formula  space group  experiment  method  result
Ba3Fe2MoO9  P-3m1, trigonal  -  r2SCAN+U  electrons per atom (filled shells, Ba 5p) 5.9; band centre from the valence band top (filled shells, Ba 5p) -10.24 eV; electrons per atom (filled shells, Fe 3d) 5.7; band centre from the valence band top (filled shells, Fe 3d) -5.13 eV; electrons per atom (filled shells, Mo 4d) 3.4; band centre from the valence band top (filled shells, Mo 4d) -4.13 eV
YMg3Al8  P3m1, trigonal  -  r²SCAN  wavelength (dip in reflectance) 530 nm; reflectance (dip in reflectance) 72 %
Y6AuS5  C2/m, monoclinic  -  r²SCAN  unscreened plasma energy of free electrons 2.55 eV; least unscreened plasma energy over polarisations 2.16 eV; lowest plasmon 12.57 eV; plasmonic quality −ε1/ε2 at 633 nm 0.67; sunlight absorbed by an opaque piece 44 %; daylight through a 10 nm film 46 %
TiMn4Pt15  P4/mmm, tetragonal  -  r2SCAN+SOC  magnetic anisotropy constant -0.71 MJ/m³; magnetic anisotropy energy -0.33 meV per magnetic atom; spin magnetisation 0.73 T
Y3Al2Ge2  Immm, orthorhombic  -  r²SCAN  mean Bader charge (Y) 1.53 e; mean Bader charge (Ge) -2.38 e
NdAuSn  P63mc  -  r²SCAN  electrons per atom (filled shells, Nd 5d) 2.2; band centre from the Fermi level (filled shells, Nd 5d) -2.94 eV; electrons per atom (filled shells, Au 5d) 9.6; band centre from the Fermi level (filled shells, Au 5d) -5.37 eV; electrons per atom (filled shells, Sn 5s) 1.4; band centre from the Fermi level (filled shells, Sn 5s) -8.06 eV
Ca3Ni7In2  R-3m, rhombohedral  -  r²SCAN  field gradient Vzz (In) -13.0 ×10²¹ V/m²; field gradient's asymmetry (In) 0.00; quadrupole coupling size (In) 242 MHz; highest NQR line (In) 40.3 MHz
CsMnInBr4  P21/m, monoclinic  -  r2SCAN+SOC  magnetic anisotropy constant 0.036 MJ/m³; magnetic anisotropy energy 0.055 meV per magnetic atom
Pd3Zn  Pmmn, orthorhombic  -  r²SCAN  unscreened plasma energy of free electrons 3.98 eV; least unscreened plasma energy over polarisations 3.07 eV; plasmonic quality −ε1/ε2 at 633 nm 0.34; sunlight absorbed by an opaque piece 37 %; daylight through a 10 nm film 24 %; width of hyperbolic range 0.00 eV
2H-molybdenum diselenide  P63/mmc, hexagonal  MoSe2 (P63/mmc): hole mass = 0.6 m_e (monolayer, 80 K, micro-ARPES)  r2SCAN+rVV10  hole mass (in the ab plane) 0.94 m_e; hole mass (along c) 1.0 m_e
LiAgSnCl4  Imma, orthorhombic  -  r2SCAN+SOC  valence spin splitting 0.00 meV; valence spin splitting coefficient α 0.00 eV Å; conduction spin splitting 0.00 meV; conduction spin splitting coefficient α 0.00 eV Å
Cs2HgSn3Se8  P212121, orthorhombic  -  r2SCAN+rVV10  electrons per atom (filled shells, Sn 5p) 2.1; electrons per atom (filled shells, Se 4p) 4.6; band centre from the valence band top (filled shells, Se 4p) -1.78 eV
HfSb  P213, cubic  -  r²SCAN  volume 22 Å³/atom
C24H24CoN6O4  P-1, triclinic  -  r2SCAN+rVV10  effective density of valence states at 300 K 5.2e+20 per cm³; distance to the next valence band of its spin 0.02 eV; distance to the valence top of the other spin 0.60 eV
Ba2Pb2YCu3O8  P2221  -  r²SCAN  density 7.46 g/cm³
Tl2AsF5  Cmcm, orthorhombic  -  r2SCAN+rVV10  mean Bader charge (Tl) 0.89 e; mean Bader charge (As) 2.03 e; mean Bader charge (F) -0.76 e